* Mg2Sc2Ir4B in I4/mmm, (101) surface, 4.7 Å film: HSE12s theoretical band gap 0.00 eV
* Co2PtNi4(010) in Imm2, no. 44, t_film = 5.2 Å: DFT (r2SCAN) theoretical band gap 0.00 eV
* MgLaNi2P2 in P-3m1, no. 164: r2SCAN+rVV10 theoretical band gap 0.00 eV
* Na5AuBr2Cl2 in C2/m: hybrid DFT (HSE06) theoretical band gap 3.32 eV
* MnAlSi in P4/nmm: hybrid DFT (HSE06) theoretical band gap 0.00 eV
* HfTi2Al4 in I4/mmm, no. 139: HISS theoretical band gap 0.00 eV
* Sc3Ta2NbC6(010) in C2/m, no. 12, t_film = 14.3 Å: HSEsol+SOC theoretical band gap 0.00 eV
* HfTiSi in Pnma, (010) surface, 7.3 Å film: hybrid DFT (HSE06) theoretical band gap 0.00 eV
* Zn3SeTe2(10-10) in P63mc, no. 186, t_film = 7.2 Å: DFT (r2SCAN) theoretical band gap 1.94 eV
* ordered Ta0.8Nb0.2C, film, in (001) orientation,, ca. 9 Å thick, outermost tantalum exchanged for hafnium: DFT (r2SCAN) theoretical band gap 0.00 eV
* TaMoS3Se in Cm, no. 8, two-dimensional structure, 1L: r2SCAN+D3(BJ) theoretical band gap 0.00 eV
* RuIrCuAl in P4mm, no. 99: HISS+SOC theoretical band gap 0.00 eV
* GdPdAl(10-10) in P-62m, no. 189, t_film = 18.5 Å: PBEsol+DMFT (remark: 4f levels left out) theoretical band gap 0.00 eV
* MgSc2N in P63/mmc, no. 194: hybrid DFT (HSE06) theoretical band gap 0.00 eV
* KAg2VO4(100) in I-42m, no. 121, t_film = 11.6 Å: DFT (PBEsol) theoretical band gap 0.89 eV
* Sc4PdZnGa2(11-20) in R-3m, no. 166, t_film = 7.0 Å: hybrid DFT (HSE06) theoretical band gap 0.00 eV
* Hf3Pd5 in P4/mmm, (110) surface, 7.2 Å film: mBEEF theoretical band gap 0.00 eV
* TlInF3 in I4/mmm: hybrid DFT (HSE06) theoretical band gap 3.65 eV
* Zr2InN(11-20) in R-3m, no. 166, t_film = 8.1 Å: HSE12s theoretical band gap 0.00 eV
* Sc2N in P63mc, no. 186: HISS theoretical band gap 0.00 eV
* Ti4AuC2As(11-20) in P-6m2, no. 187, t_film = 6.2 Å: hybrid DFT (HSE06) theoretical band gap 0.00 eV
* Y5SiSe5 in C2/m, (100) surface, 12.1 Å film: DFT (r2SCAN) theoretical band gap 0.00 eV
* Ru4Co5 in I4/mmm, no. 139: hybrid DFT (HSE06) theoretical band gap 0.00 eV
* V3PN(110) in Cmcm, no. 63, t_film = 5.9 Å: DFT (PBEsol) theoretical band gap 0.00 eV [measured: bulk V3PN (filled Re3B type, Cmcm): band gap = 0 eV (a metal, no gap)]
* Sr2ZnSb2 in Cmc21, no. 36: hybrid DFT (HSE06) theoretical band gap 1.00 eV
* NbCuSn in Pnma: hybrid DFT (HSE06) theoretical band gap 0.00 eV
* NaAg4Cl5 in I4/mmm, no. 139: vdW-DF-cx theoretical band gap 1.27 eV
* Cr2MoAu12 in I4/m, no. 87: DFT (r2SCAN) theoretical band gap 0.00 eV
* SiBiTe3 in R-3, no. 148, two-dimensional structure, thickness of 3 layers: sX-LDA theoretical band gap 1.23 eV [measured: bulk SiBiTe3 (R-3): band gap = 0.25 eV (infrared absorption edge)]
* ordered Mg2In2.5Ga0.5, film, in (001) orientation,, with a thickness of about 14 Å, orientation given in the ordered crystal's own axes: HISS theoretical band gap 0.00 eV
* Li3BrI2(010) in Imm2, no. 44, t_film = 13.1 Å: HSE12s theoretical band gap 5.38 eV
* LiLa2SbO6(010) in P21/c, no. 14, t_film = 11.5 Å: hybrid DFT (HSE06) theoretical band gap 4.04 eV